Sr3CaPtO6 (space group R-3c)
functional: HSE06
optical dielectric constant: 3.99
n: 2.00
birefringence: 0.062
electronic zero-frequency reflectivity R(0): 0.111
electronic contribution to the polarizability: 18.7 Å³ per formula unit

CN (space group Pnnm)
functional: r2SCAN
optical dielectric constant: 5.05
ε_ion: 1.46
n: 2.25
birefringence: 0.143
electronic zero-frequency reflectivity R(0): 0.148
electronic contribution to the polarizability: 1.69 Å³ per formula unit
observed: CN (Pbca): refractive index = 1.462 (film, at 670 nm, 100 K, two-laser interferometry)

TbMn2O5 (space group Pbam)
functional: HSE06
optical dielectric constant: 5.31
n: 2.30
birefringence: 0.306
electronic zero-frequency reflectivity R(0): 0.156
electronic contribution to the polarizability: 12.4 Å³ per formula unit

InPS4 (space group C2/m)
functional: r2SCAN and r2SCAN+rVV10
optical dielectric constant: 5.67
ε_ion: 4.65
n: 2.38
birefringence: 0.407
electronic zero-frequency reflectivity R(0): 0.167
electronic contribution to the polarizability: 19.9 Å³ per formula unit
observed: InPS4 (I-4): refractive index = 2.3963 (at 546 nm, in the basal plane)